DFT results

MgCdZn<sub>2</sub>O<sub>4</sub> (magnesium cadmium zinc oxide) (I4/mmm, No. 139) by DFT-LDA => calculated density 6.655 g/cm³, avg. NN distance r<sub>NN</sub> 2.067 Å, a-axis length 4.381 Å, cell length c 17.24 Å
Ga<sub>4</sub>TeSe<sub>2</sub>S (P3m1, No. 156), P3m1 chemical order, 12% hetero-pairs by PBE+D3(BJ) => calculated density 4.967 g/cm³, avg. NN distance r<sub>NN</sub> 2.467 Å, a-axis length 3.812 Å, cell length c 31.69 Å
Nb<sub>3</sub>Hf<sub>2</sub>C<sub>2</sub>N<sub>3</sub> (Imm2, No. 44) by r2SCAN meta-GGA => calculated density 10.29 g/cm³, avg. NN distance r<sub>NN</sub> 2.223 Å, a-axis length 3.169 Å, length of lattice vector b 4.487 Å, cell length c 15.92 Å, mean Nb-site bond distance (CN = 6) 2.241 Å
SnMoSe3Te (P3m1) by PBE+D3(BJ) => calculated density 6.821 g/cm³, avg. NN distance r<sub>NN</sub> 2.747 Å, a-axis length 3.321 Å, cell length c 14.76 Å, mean Sn-site bond distance (CN = 6) 3.049 Å
MnFePt (P3m1) by DFT-LDA => calculated density 14.38 g/cm³, avg. NN distance r<sub>NN</sub> 2.400 Å, a-axis length 2.571 Å, cell length c 6.173 Å, mean Pt-site bond distance (CN = 12) 2.612 Å
W4SeTe7 (P3m1) by rev-vdW-DF2 => calculated density 9.522 g/cm³, avg. NN distance r<sub>NN</sub> 2.707 Å, a-axis length 3.506 Å, mean W-site bond distance (CN = 6) 2.714 Å
K<sub>6</sub>ZnS<sub>4</sub> (potassium zinc sulfide) (P6<sub>3</sub>mc, No. 186) by r2SCAN meta-GGA => calculated density 2.243 g/cm³, avg. NN distance r<sub>NN</sub> 2.819 Å, a-axis length 9.792 Å, cell length c 7.634 Å, average first-shell bond length around the K site 3.546 Å; vs lab value: a = 9.779, c = 7.623 Å (powder X-ray diffraction)
Ge2SeTe (R-3m) by DFT-LDA => calculated density 6.383 g/cm³, avg. NN distance r<sub>NN</sub> 2.809 Å, a-axis length 4.020 Å, cell length c 19.61 Å, mean Ge-site bond distance (CN = 6) 2.840 Å
Ge<sub>3</sub>C (P-4m2, No. 115) by GGA-PBEsol => calculated density 5.653 g/cm³, avg. NN distance r<sub>NN</sub> 2.191 Å, a-axis length 3.622 Å, cell length c 10.30 Å, mean C-site bond distance (CN = 4) 2.090 Å
molybdic oxide-II by rev-vdW-DF2 => calculated density 4.683 g/cm³, avg. NN distance r<sub>NN</sub> 1.770 Å, a-axis length 3.901 Å, length of lattice vector b 3.703 Å, cell length c 7.263 Å, lattice parameter β (conventional cell) 103.4 degrees; vs lab value: a = 3.954, b = 3.687, c = 7.095 Å (on the paper's own axes); MoO3 (Pnma): density 4.69 g/cm³ (298 K)
Pb<sub>6</sub>SiC<sub>3</sub> (R3m, No. 160) by rev-vdW-DF2 => calculated density 9.639 g/cm³, avg. NN distance r<sub>NN</sub> 2.351 Å, a-axis length 3.435 Å, cell length c 66.13 Å, average first-shell bond length around the Pb site 2.456 Å
LaLuAl<sub>2</sub>O<sub>6</sub> (lanthanum lutetium aluminum oxide) (Imm2, No. 44) by GGA-PBE => calculated density 7.243 g/cm³, avg. NN distance r<sub>NN</sub> 1.986 Å, a-axis length 5.332 Å, length of lattice vector b 7.513 Å, cell length c 5.310 Å, mean Lu-site bond distance (CN = 5) 2.263 Å
WTiP2Cl2 (P-6m2) by rev-vdW-DF2 => calculated density 5.839 g/cm³, avg. NN distance r<sub>NN</sub> 2.537 Å, a-axis length 3.002 Å, cell length c 13.28 Å, mean Ti-site bond distance (CN = 6) 2.540 Å
c-trizirconium tetranitride by GGA-PBEsol => calculated density 7.263 g/cm³, avg. NN distance r<sub>NN</sub> 2.234 Å, a-axis length 6.705 Å, mean Zr-site bond distance (CN = 8) 2.324 Å; vs lab value: density 7.15 g/cm³ (cubic (c-Zr3N4)), a = 6.74 Å (powder)
Mn<sub>3</sub>GeO<sub>4</sub> (Cm, No. 8) by rev-vdW-DF2 => calculated density 5.427 g/cm³, avg. NN distance r<sub>NN</sub> 2.019 Å, a-axis length 4.276 Å, length of lattice vector b 4.114 Å, cell length c 10.63 Å, lattice parameter β (conventional cell) 99.37 degrees
GaTaC<sub>2</sub> (gallium tantalum carbide) (P3m1, No. 156) by GGA-PBE => calculated density 8.246 g/cm³, avg. NN distance r<sub>NN</sub> 2.035 Å, a-axis length 3.411 Å, cell length c 16.47 Å, mean Ta-site bond distance (CN = 4) 2.069 Å